First-principles data

According to r²SCANh, Ba4Ge3S9Cl2 (P63) has an atomic volume of 28.6 Å³ per atom. Measurements on it find a volume of 27.96 Å³/atom (293 K, diffraction).
According to rVV10, zircon-type LuVO₄ (I4₁/amd, no. 141) has a ΔHf of -3.17 eV per atom.
According to r²SCAN+D3, Zr₂SnC MAX phase (P6₃/mmc, no. 194) has an atomic volume of 17.8 Å³ per atom.
At the optB86b-vdW level, CsHoZnTe3 (Cmcm) shows a lattice parameter along the a axis of 4.364 angstrom, a b-axis lattice constant of 16.694 angstrom and a lattice constant c of 11.552 angstrom. In experiments on it, a = 4.376, b = 16.721, c = 11.582 Å (153 K, diffraction, on the paper's own axes).
At the DFT-r2SCAN level, α-WCl₆ shows an atomic volume of 27.6 Å³ per atom. In experiments on it, the volume is 25.50 Å³/atom (diffraction).
At the DFT-PBE level, Nb₂CAs MAX phase shows an atomic volume of 14.4 Å³ per atom.
According to r²SCAN+D3, xenotime TbPO₄ has an atomic volume of 12.0 Å³ per atom. As measured, it has a volume of 12.19 Å³/atom (diffraction).
At the r²SCAN+rVV10 level, CrB-type PrNi shows a ΔHf of -0.22 eV per atom. As measured, PrNi (Cmcm) has a formation enthalpy of -56.2 kJ/mol (CrB type).
At the PBE0 level, rock-salt CrN (Fm-3m) shows a shear modulus (isotropic average) of 211 GPa, a polycrystalline Young's modulus E of 506 GPa, an aggregate Poisson's ratio of 0.196, an elastic tensor component C11 of 638 GPa, an elastic tensor component C12 of 97.1 GPa and an elastic tensor component C13 of 97.1 GPa. Experimentally, it has a Young's modulus of 400 GPa (298 K). Experimentally, CrN (Fm-3m) has a Poisson's ratio of 0.22 (film) and a C11 of 540 GPa (film, X-ray diffraction strain analysis of a polycrystalline coating).
At the vdW-DF-cx level, antifluorite Mg2Ge (Fm-3m) shows a ΔHf of -0.30 eV per atom. As measured, it has a formation enthalpy of -103 kJ/mol (least negative of the published measurements).
At the DFT-PBE level, delafossite LaCuO₂ (remark: without LO-TO splitting) shows a maximum zone-center phonon frequency (no LO-TO splitting) of 621 cm-1. In the lab, it shows a highest zone-centre phonon of 652 cm⁻¹ (3-layer polytype, powder, Raman).
According to B3LYP, 3C-SiC (F4̄3m, no. 216) has an atomic volume of 10.5 Å³ per atom. Experiment gives it a volume of 10.35 Å³/atom (diffraction).
At the PBE0 level, rhombohedral GeTe shows an atomic volume of 27.9 Å³ per atom. When GeTe (Fm-3m) is measured, the volume is 27.27 Å³/atom (diffraction).
At the DFT-r2SCAN level, Y₅Pb₃ (P6₃/mcm, no. 193) shows a net magnetization of 0.05 μB/atom.
According to BLYP, K3B6O10Br (R3m) has a lattice parameter along the a axis of 10.264 angstrom and a lattice constant c of 9.193 angstrom. As measured, K3B6O10Br (R3m) has a = 10.115, c = 8.859 Å (single crystal).
According to revPBE, monoclinic MoO₂ (P2₁/c, no. 14) has an atomic volume of 11.3 Å³ per atom. As measured, it has a volume of 10.83 Å³/atom (diffraction).
At the G0W0 and the Bethe-Salpeter equation, for the lowest exciton, which may be dark or indirect level, delta-CsPbI₃ (geometry: r2SCAN-rVV10) shows a calculated optical energy gap of 3.58 eV.
At the revPBE+D3 level, Ta₄AlC₃ MAX phase shows a shear modulus (isotropic average) of 166 GPa, a polycrystalline Young's modulus E of 410 GPa, an aggregate Poisson's ratio of 0.232, an elastic tensor component C11 of 470 GPa, an elastic tensor component C12 of 162 GPa and an elastic tensor component C13 of 159 GPa. In the lab, it shows a shear modulus of 132 GPa, a Young's modulus of 324 GPa and a Poisson's ratio of 0.23 (β).
According to r²SCANh, cotunnite-type ThS₂ has a calculated band gap Eg of 1.95 eV.
According to vdW-DF-cx, AgIO₃ (Pca2₁, no. 29) has an atomic volume of 15.0 Å³ per atom. Measurements on AgIO3 (Pca21) find a volume of 15.94 Å³/atom (diffraction).
According to vdW-DF2, alpha-SrSiO₃ has an atomic volume of 15.7 Å³ per atom. In the lab, it shows a volume of 14.92 Å³/atom (293 K, diffraction).
According to PBE+U, BaFeF4 (Cmc21) (remark: in its own antiferromagnetic order) has a net magnetization of 0.00 μB/atom.
According to PBE0, Cs₂CuNbSe₄ (Fddd, no. 70) has a calculated band gap Eg of 3.32 eV.
At the BEEF-vdW level, RbOs₂O₆ (Fd3̄m, no. 227) shows a spin magnetic moment of Os of 0.00 μ_B.
At the DFT-r2SCAN level, rock-salt LiCl (Fm-3m) (remark: without LO-TO splitting) shows a maximum zone-center phonon frequency (no LO-TO splitting) of 192 cm-1. When LiCl (Fm-3m) is measured, the highest zone-centre phonon is 201 cm⁻¹ (film, far-infrared transmission).
According to HSEsol, Li2B4O7 (I41cd) has a calculated band gap Eg of 7.61 eV. Experiment gives it an optical gap of 7.3 eV (absorption edge).
At the revPBE+D3 level, Ag5SbS4 (Cmc21) shows a lattice parameter along the a axis of 7.768 angstrom, a b-axis lattice constant of 12.189 angstrom and a lattice constant c of 8.212 angstrom. Experimentally, Ag5SbS4 (Cmc21) has a = 7.833, b = 12.458, c = 8.527 Å (diffraction, on the paper's own axes).
According to r²SCAN+rVV10, BaMn₂P₂ (I4/mmm, no. 139) has a ΔHf of -1.06 eV per atom.
According to r²SCAN-L, rock-salt NbC (Fm-3m) has a ΔHf of -0.60 eV per atom. As measured, it has a formation enthalpy of -33.7 kcal/mol (B1, 298 K).
At the B3LYP level, Zn₂MoO₄(TeO₃) (P2₁, no. 4) shows a lattice parameter along the a axis of 5.203 angstrom, a b-axis lattice constant of 8.809 angstrom, a lattice constant c of 7.421 angstrom and a ∠(a, c) of 100.59 deg.
According to r²SCAN with independent particles and G0W0's gap, chalcopyrite AgGaSe₂ (r²SCAN-relaxed geometry) has a high-frequency dielectric constant ε∞ of 7.09. Experimentally, it has an electronic permittivity of 6.8 (chalcopyrite).
According to RPBE, perovskite GdScO₃ has a ΔHf of -3.31 eV per atom.